According to r2SCAN, ordered Zr₀.₅Hf₀.₅N (P4/mmm, #123) has an average volume per atom of 11.8 A^3/atom.

According to PBE+U, NaYMn₃O₈ (P3m1, #156) has an average volume per atom of 11.7 A^3/atom.

According to GFN1-xTB (tight binding), InGa5P3As3 (Pm) (-4.5% uniaxial strain along [100]) has an average volume per atom of 23.0 A^3/atom.

At the PBEsol level, BaAlGe (P-6m2) shows an average volume per atom of 27.5 A^3/atom.

According to PET-MAD-S 1.6 (machine-learned potential), AuCoAs₂ (P3̄m1, #164) (+3% biaxial strain in the (10-10) plane) has an average volume per atom of 17.1 A^3/atom.

According to PBE+D3(BJ), SnHfS4 (P3m1) has an average volume per atom of 22.2 A^3/atom.

According to PBE, NiAl₂ (I4/mmm, #139) has an average volume per atom of 13.5 A^3/atom.

According to PBEsol, ordered Ga₀.₈Al₀.₂As₀.₄Sb₀.₆ (R3m, #160) has an average volume per atom of 26.4 A^3/atom.

At the r2SCAN level, Ba2NiWO6 (Fm-3m) shows an average volume per atom of 13.2 A^3/atom. In the lab, it shows a volume of 13.11 Å³/atom (diffraction).

According to optB86b-vdW, CoCu (P6̄m2, #187) has an average volume per atom of 11.2 A^3/atom.

According to PBE+D3(BJ), Ga8SeS7 (P3m1) (at 1 GPa) has an average volume per atom of 21.2 A^3/atom.

According to CHGNet 0.3.0 (machine-learned potential), anatase HfO₂ has an average volume per atom of 14.2 A^3/atom. In the lab, HfO2 (P21/c) shows a volume of 11.53 Å³/atom (diffraction).

At the PBE level, NbRuCoNi (Pmmm, #47) shows an average volume per atom of 13.1 A^3/atom.

According to r2SCAN, In₅AlN₆ (P4̄m2, #115) (+1.5% biaxial strain in the (001) plane) has an average volume per atom of 14.8 A^3/atom.

At the MACE-MPA-0 (machine-learned potential) level, ordered Cd₀.₅Zn₀.₅S (R3m, #160) shows an average volume per atom of 23.1 A^3/atom.

At the LDA level, zinc-blende GaP shows an average volume per atom of 20.1 A^3/atom. Experiment gives GaP (F-43m) a volume of 20.24 Å³/atom (diffraction).

According to SevenNet-l3i5 (machine-learned potential), Nb₄MoN₅ (R3̄m, #166) (at 20 GPa) has an average volume per atom of 10.2 A^3/atom.

According to MACE-MPA-0 (machine-learned potential), ordered Hg₀.₂₅Zn₀.₇₅S₀.₇₅Te₀.₂₅ (Cm, #8) (-1.5% uniaxial strain along [001]) has an average volume per atom of 23.8 A^3/atom.

According to MACE-MPA-0 (machine-learned potential), ordered Zr₀.₂₅Hf₀.₇₅O₂ (C2/m, #12) (at 6 GPa) has an average volume per atom of 12.5 A^3/atom.

According to PBE, La (Fm3̄m, #225) (at 8 GPa) (remark: doubtful) has an average volume per atom of 29.8 A^3/atom. As measured, La (P63/mmc) at ambient pressure has a volume of 37.42 Å³/atom (diffraction).

According to PET-OMAD-S (machine-learned potential), MgCu₂S₂ (P4̄m2, #115) has an average volume per atom of 16.7 A^3/atom.

According to PBE, CuWSe4 (P-1) has an average volume per atom of 22.3 A^3/atom.

According to PBE, Fe₅CoB₆ (Amm2, #38) (+3.6% biaxial strain in the (100) plane) has an average volume per atom of 8.3 A^3/atom.

According to LDA, BiSbSeTe2 (C2/m) has an average volume per atom of 30.4 A^3/atom.

At the PBE level, TiC (P3m1) shows an average volume per atom of 13.7 A^3/atom. When TiC (Fm-3m) is measured, the volume is 10.13 Å³/atom (diffraction).

According to PBE, rock-salt InN (Fm3̄m, #225) has an average volume per atom of 13.0 A^3/atom. Experiment gives InN (P63mc) a volume of 15.39 Å³/atom (diffraction).

At the PBEsol level, MoV₃O₈ (C2/m, #12) (+1.5% biaxial strain in the (001) plane) shows an average volume per atom of 10.1 A^3/atom.

At the PBE+D3(BJ) level, AgInO2 (P4/mmm) shows an average volume per atom of 14.6 A^3/atom. Measurements on AgInO2 (R-3m) find a volume of 14.63 Å³/atom (diffraction).

According to MACE-MPA-0+D3(BJ) (machine-learned potential), Mg₂ZnSTe₂ (P3m1, #156) has an average volume per atom of 28.5 A^3/atom.

At the r2SCAN level, Au₄SnSb (R3, #146) shows an average volume per atom of 20.8 A^3/atom.

According to EAM (force field), Co₁₁Pd₃ (P3m1, #156) (-1.2% biaxial strain in the (0001) plane) has an average volume per atom of 11.9 A^3/atom.

According to r2SCAN, half-Heusler ZrCoBi (+1.5% biaxial strain in the (110) plane) has an average volume per atom of 20.1 A^3/atom.